First-principles data

Cd₄Zn₂S₃Se₃ [P3m1]
functional: HSE06@PBE
calculated min. direct gap: 1.625 eV

PbBi₂Te₄, two-dimensional crystal
functional: r2SCAN
calculated min. direct gap: 1.495 eV

MgZn₃O₄ [Pmm2], (001)-plane biaxial strain: -1%
functional: HSE06@PBE
calculated min. direct gap: 3.004 eV
measured: MgZn3O4 (alloy, P63mc): band gap = 3.83 eV (film, optical absorption)

wurtzite SiC, (101̄0)-plane biaxial strain: -1.5%
functional: GFN1-xTB (tight binding)
calculated min. direct gap: 4.259 eV
measured: unstrained SiC (cubic, F-43m): smallest direct gap = 6.0 eV (300 K)

In₃GaAs₄ [R3m], (0001)-plane biaxial strain: +0.8%
functional: HSE06
calculated min. direct gap: 0.318 eV
measured: unstrained In0.75Ga0.25As (alloy, F-43m): band gap = 0.57 eV (12 K, band-to-band photoluminescence peak)

BaS [P63/mmc], started as NiAs type
functional: GW (G0W0@LDA)
calculated min. direct gap: 3.832 eV
measured: BaS (phase not stated): smallest direct gap = 3.94 eV (2 K, at X)

NaO [P6̄2m], (112̄0)-plane biaxial strain: -2.4%
functional: GW (G0W0@PBEsol)
calculated min. direct gap: 5.613 eV

CdAs₂ [I4₁22]
functional: PBE
calculated min. direct gap: 0.897 eV

quartz (SiO₂) [P3₁21], (0001)-plane biaxial strain: +1.5%
functional: HSE06@PBE
calculated min. direct gap: 7.902 eV
measured: unstrained SiO2 (P42/mnm): optical gap = 8.75 eV (single crystal, 290 K, optical absorption threshold)

InAlO₃ [R32]
functional: HSE06@PBE
calculated min. direct gap: 4.508 eV

BaNaAgSnSe4 [C2], at 1 GPa
functional: PBEsol0
calculated min. direct gap: 2.600 eV

HfWO₅ [I4mm]
functional: PBEsol
calculated min. direct gap: 1.470 eV

Al3B5N8 [Pm]
functional: HSE06
calculated min. direct gap: 4.111 eV

Cd₂Zn₆S₅Se₃ [P3m1]
functional: LDA
calculated min. direct gap: 0.638 eV

GeSi3O8 [P-4], +2.4% biaxial strain in the (001) plane
functional: HSE06@PBE
calculated min. direct gap: 7.026 eV

monoclinic LaTaO4 [P21/c]
functional: PBE
calculated min. direct gap: 3.599 eV